Formula	Symmetry	System	Functional	Remark	Result	measured
CrB-type NbB	Cmcm	(100) surface, 8.2 Å film	r2SCAN+D3(BJ)-ATM	-	work function 4.00 eV	NbB (Cmcm): work function = 3.58 eV (extrapolated to 0 K from linear high-temperature dependence)
Hf4ZrC2N3 (100) surface	C2/m	film 14.0 angstroms in thickness	HSE12	doubtful: it includes the strain energy of another functional's geometry	surface energy 2.94 J/m²	-
ordered GeS0.5Te0.5	Pmc21	free-standing 2D crystal, layer count 2	rVV10	doubtful	electron affinity 3.70 eV	-
V4ZnC2S	P-6m2	(11-20) surface, 6.0 Å film	r2SCAN	-	surface energy 2.35 J/m²	-
Zr2PdZn2	P4/mbm	neutral Zr-on-Zn antisite, 30-atom cell	r2SCAN	-	mean outward shift of the defect site's first shell of neighbours 0.102 Å; largest shift of a host atom 0.387 Å	-
CaRhAsF	P4/nmm	v_F^0 center, cell size N_atoms = 32	HSE12	-	density of states within about 0.4 eV of the Fermi level 0.281 states/eV per atom	-
Sn3GeSi10	Cm	neutral H interstitial, 42-atom cell	LDA	-	density of states within about 0.4 eV of the Fermi level 0.088 states/eV per atom	-
Sc6Te3SeS2 (010) surface	C2/m	film 11.6 angstroms in thickness	r2SCAN	-	density of states within about 0.2 eV of the Fermi level 0.545 states/eV per atom	-
Sr2SnO4 (distrontium stannate)	P42/ncm	Cd_Sn center, substituted fraction x = 1/4	HSE06	doubtful: the moment doesn't fit the electron count, so bands are partly filled on this k-mesh	calculated widest gap near the Fermi level 2.648 eV; calculated gap between filled and empty levels 0.000 eV; net spin moment of the cell 1.497 μB; largest spin moment on one atom 0.294 μB	undoped Sr2SnO4 (Cmce): optical gap = 4.6 eV (roughly, at an unstated temperature, by optical absorption)
Ag4TeO4S	P213	-	HISS	-	calculated widest gap near the Fermi level 2.040 eV; calculated gap between filled and empty levels 2.040 eV	-
YSc2Cu	-	slab cut parallel to the (110) plane, thickness ≈ 8 Å, indices referred to the ordered cell, Hf substituted for the outermost Sc	MS0	-	net moment 0.17 μB per atom	-
In2B2As3Sb (010) surface	Cm	film 3.7 angstroms in thickness	EV93	-	ionization potential 4.54 eV	-
Fe2Ir2Rh2Pt3	Cm	-	HSE06	not the ground state	net moment 1.06 μB per atom	-
TiPdZn2	F-43m	(110) surface, 6.5 Å film	r2SCAN+SOC	-	work function 4.32 eV	-
Ba2MnCrP4O14	P1	-	HSE06	-	energy of formation -2.68 eV per atom	-
Ir2CoNi	I-4m2	-	HSEsol	-	density of states within about 0.2 eV of the Fermi level 0.689 states/eV per atom; mean Fermi velocity 4.682 10⁵ m/s	-